PBE predicts that rock-salt lead(II) telluride in Fm-3m, No. 225 (-1% uniaxial deformation along [001]) has an energy relative to the unstrained cell of 1.207 meV/atom and a uniaxial stress, positive in tension of -1.106 GPa.

r²SCAN predicts that orthorhombic indium(I) iodide in Cmcm, No. 63 (+0.8% uniaxial deformation along [010]) has a volume of 38 Å³/atom. In experiments on unstrained InI (Cmcm), the volume is 37.20 Å³/atom (diffraction).

PBEsol predicts that monoclinic SnSiO4 in C2, No. 5 has a shear modulus (Hill average) of 12.93 GPa, a Young's modulus (Hill average) of 32.34 GPa, a Poisson's ratio (Hill average) of 0.251, a longitudinal speed of sound in a polycrystal of 3.446 km/s and a transverse speed of sound in a polycrystal of 1.988 km/s.

HSE06@PBE predicts that orthorhombic K2GeAs2 in Ibam, No. 72 (+2% biaxial strain parallel to (001)) has a calculated band gap of 1.5 eV.

rev-vdW-DF2 gives tetragonal Mn2TlS2 in I4/mmm, No. 139 a formation energy of -0.5 eV/atom.

PBE gives CdZn3O4 in Pm (-3% biaxial strain in the (001) plane) a calculated smallest direct gap of 0.286 eV. As measured, CdZn3O4 (alloy, P63mc) has a band gap of 2.46 eV (film, near-band-edge luminescence).

PBE predicts that pyrochlore Sb2Pb2O7 has a volume of 15 Å³/atom. As measured, it has a volume of 12.78 Å³/atom (diffraction).

r²SCAN gives NbTi2VSi4 in Pmmm (remark: doubtful: it includes the strain energy of another functional's geometry) a formation energy of -0.4 eV/atom.

HSE06 predicts that InMnO3 in P63/mmc (-2.4% biaxial strain in the (0001) plane, other dimensions held) (remark: not the ground state) has a calculated band gap of 0.0 eV.

PBE predicts that tetragonal In2CO in P4/mmm, No. 123 (+1% biaxial strain parallel to (001)) has a calculated band gap of 0.0 eV.

PBE predicts that rhombohedral Ge2SeTe in R-3m, No. 166 has a density of 5.872 g/cm³, a mean distance to the nearest neighbour of 2.904 Å, a lattice constant a of 4.131 Å, a lattice constant c of 40.39 Å and a mean distance from the Ge site to its 6 nearest neighbours of 2.920 Å.

HSE06@PBE gives HfZrO4 in Pc (-0.8% biaxial strain in the (001) plane) a calculated band gap of 6.0 eV.

PBE+U gives monoclinic Cs2CoSe2O6 in C2/m, No. 12 a net magnetic moment of 0.0 μB/atom.

SevenNet-l3i5 (machine-learned potential) gives rhombohedral MgCdTe2 in R3m, No. 160 a volume of 36 Å³/atom.

PBE gives monoclinic HfZrN2 in Cm, No. 8 a density of 10.39 g/cm³, a mean distance to the nearest neighbour of 2.258 Å, a lattice constant a of 10.71 Å, a lattice constant b of 3.228 Å, a lattice constant c of 11.18 Å and a β of the conventional cell of 100.0 °.

PBE predicts that hexagonal CsYMn2O6 in P-6m2, No. 187 (constrained to the RbYMn2O6 lattice) has a mean distance to the nearest neighbour of 2.069 Å and a mean distance from the Cs site to its 12 nearest neighbours of 2.841 Å.

HSE06 gives ScInO3 in R3c (at 3 GPa) a calculated smallest direct gap of 4.535 eV.

PBEsol gives TiGe2O6 in C2 (+1.5% biaxial strain in the (001) plane) a lattice constant a of 9.648 Å, a lattice constant b of 5.051 Å, a lattice constant c of 5.740 Å, a density of 3.434 g/cm³, a mean distance to the nearest neighbour of 1.753 Å and a shortest distance from Ti to its first shell of neighbours of 1.801 Å.

MACE-MPA-0 (machine-learned potential) gives tetragonal Ag4BN2Cl in P4/mmm, No. 123 (remark: without LO-TO splitting) a highest zone-center phonon frequency of 1508 cm-1.

PET-OMAD-S (machine-learned potential) gives CuAlTe2 in R-3m a shear modulus (Hill average) of 29.67 GPa, a Young's modulus (Hill average) of 78.68 GPa, a Poisson's ratio (Hill average) of 0.326, a longitudinal speed of sound in a polycrystal of 4.165 km/s, a transverse speed of sound in a polycrystal of 2.116 km/s and an elastic Debye temperature of 253.3 K. As measured, CuAlTe2 (chalcopyrite, I-42d) has a Debye temperature of 303 K.

PBEsol gives an ultrathin sheet of MoW2S6 a lowest optical phonon at the zone centre (negative if imaginary) of 145.2 cm⁻¹.

PBE predicts that rhombohedral PbCdSTe in R3m, No. 160 has a lowest optical phonon at the zone centre (negative if imaginary) of 46.41 cm⁻¹.

PBE gives tetragonal K2TaVO6 in P4/mmm, No. 123 a shear modulus (Hill average) of 120.2 GPa, a Young's modulus (Hill average) of 294.2 GPa, an elastic constant C11 of 372.2 GPa, an elastic constant C12 of 78.90 GPa, an elastic constant C13 of 80.63 GPa and an elastic constant C33 of 372.8 GPa.

GW (G0W0@PBE) predicts that CuAu-ordered GaAlAs2 has a calculated smallest direct gap of 1.947 eV.

rSCAN gives rhombohedral Cd5SSe4 in R3m, No. 160 a volume of 28 Å³/atom.

SevenNet-0 (machine-learned potential) predicts that stannite-type copper manganese tin selenide has a volume of 24 Å³/atom.

r²SCAN+D4 gives monoclinic calcium acetylide-II (remark: doubtful: it includes the strain energy of another functional's geometry) a formation energy of -0.2 eV/atom. As measured, CaC2 (C11, I4/mmm) has a formation enthalpy of -59.8 kJ/mol (298 K).

MACE-MPA-0 (machine-learned potential) gives GeTiCSn in Pmm2 (remark: doubtful: it relaxed to a cell whose proportions differ from the given one's by over 8%) a volume of 20 Å³/atom.

PBE predicts that Si3Ge in P-4m2 has a bulk modulus of 82 GPa.

r²SCAN+rVV10 predicts that orthorhombic Mo2STe3 in Imm2, No. 44 (+1% biaxial strain parallel to (010)) has a calculated band gap of 0.5 eV.

r²SCAN gives cubic zinc phosphide in Pn-3m, No. 224 a formation energy of -0.1 eV/atom. Experimentally, Zn3P2 (P42/nmc) has a formation enthalpy of -38 kcal/mol (298 K).

r²SCAN gives trigonal YScGa2O6 in P-3m1, No. 164 (-1.5% biaxial strain parallel to (10-10)) a mean electron effective mass of 0.38 m_e.